Simulation summary

Zn<sub>2</sub>CaP<sub>2</sub> in #164, P = 5 GPa by PET-MAD-S 1.6+D3(BJ) (machine-learned potential) -> volume 17.5 Å³ per atom [experiment: Zn2CaP2 (P-3m1) at ambient pressure: volume 19.31 Å³/atom (diffraction)]
NbWHfC<sub>3</sub> in #156 by r2SCAN -> volume 11.3 Å³ per atom
NaCl-type BaS, P = 3 GPa by revTPSS -> volume 31.1 Å³ per atom [experiment: BaS (Fm-3m) at ambient pressure: volume 32.58 Å³/atom (diffraction)]
GeO2 in I41/amd by PBEsol -> volume 10.5 Å³ per atom [experiment: GeO2 (P42/mnm): volume 9.22 Å³/atom (diffraction)]
beta-Si<sub>3</sub>N<sub>4</sub>, relaxed from P63 by r2SCAN -> volume 10.4 Å³ per atom [experiment: volume 10.39 Å³/atom (150 K, diffraction)]
Nb<sub>2</sub>TaCN<sub>2</sub> in #187 by r2SCAN -> volume 11.0 Å³ per atom
BeMg<sub>3</sub> in #194 by PET-OMAD-S (machine-learned potential) -> volume 18.3 Å³ per atom
Al<sub>2</sub>ScN<sub>3</sub> in #156 by PBEsol -> volume 11.7 Å³ per atom
wurtzite MgS in #186 by LDA -> volume 21.9 Å³ per atom [experiment: MgS (Fm-3m): volume 17.61 Å³/atom (diffraction)]
cubic Mg<sub>2</sub>Ge, P = 3 GPa by PET-OMAD-S (machine-learned potential) -> volume 20.3 Å³ per atom
zinc blende ZnS, biaxially strained by -3% in the (001) plane by Stillinger-Weber (force field) -> volume 19.4 Å³ per atom [experiment: unstrained ZnS (F-43m): volume 20.51 Å³/atom (diffraction)]
Cd<sub>2</sub>MgTe<sub>3</sub> in #119 by PBE+D3 -> volume 34.9 Å³ per atom
CsCl-type ZnAu, P = 10 GPa by PBEsol -> volume 14.4 Å³ per atom [experiment: ZnAu (Pm-3m) at ambient pressure: volume 16.23 Å³/atom (diffraction)]
zinc blende ZnSe, P = 0.5 GPa by AM05 -> volume 22.2 Å³ per atom [experiment: ZnSe (F-43m) at ambient pressure: volume 22.76 Å³/atom (diffraction)]
A15 GaNb<sub>3</sub> by PBEsol -> volume 16.8 Å³ per atom [experiment: volume 17.21 Å³/atom (diffraction)]
Nb<sub>2</sub>C in #164 by r2SCAN -> volume 14.1 Å³ per atom
Hf<sub>2</sub>Si in #140 by PET-OMAD-S (machine-learned potential) -> volume 18.2 Å³ per atom
C54 TiSi2 in Fddd by MACE-MPA-0 (machine-learned potential) -> volume 14.0 Å³ per atom [experiment: volume 14.14 Å³/atom (diffraction)]
ScGaN2 in P3m1 by RPBE -> volume 13.6 Å³ per atom
fluorite-type LuH<sub>2</sub> in #225 by PET-MAD-S 1.6 (machine-learned potential) -> volume 10.3 Å³ per atom [experiment: volume 10.62 Å³/atom (diffraction)]
NbCo2Al in P4/mmm by r2SCAN -> volume 12.6 Å³ per atom
Ge<sub>5</sub>C<sub>3</sub> in #215 by PBEsol -> volume 14.3 Å³ per atom
beta-quartz BeF<sub>2</sub> by PBEsol -> volume 12.3 Å³ per atom [experiment: volume 12.43 Å³/atom (diffraction)]
L12 CdPt<sub>3</sub> by PBEsol -> volume 15.8 Å³ per atom
beta1-ZnNi in #123 by PBEsol -> volume 11.5 Å³ per atom [experiment: volume 12.19 Å³/atom (diffraction)]
ceria (CeO2) in Fm-3m, +2.25% biaxial strain in the (001) plane by r2SCAN -> volume 13.8 Å³ per atom [experiment: unstrained CeO2 (Fm-3m): volume 13.18 Å³/atom (298 K, diffraction)]
beta-Mg<sub>2</sub>Si by LDA -> volume 20.4 Å³ per atom [experiment: volume 21.34 Å³/atom (diffraction)]
Al in #225 by r2SCAN -> volume 15.9 Å³ per atom [experiment: volume 16.60 Å³/atom (diffraction)]
rock-salt InSe in Fm-3m by PET-OMAD-S (machine-learned potential) -> volume 24.5 Å³ per atom
Nb<sub>2</sub>B in #164 by BLYP -> volume 15.3 Å³ per atom
HfTiCN in #123 by PBE -> volume 11.1 Å³ per atom
Sr<sub>2</sub>N in #166 by PBEsol -> volume 28.6 Å³ per atom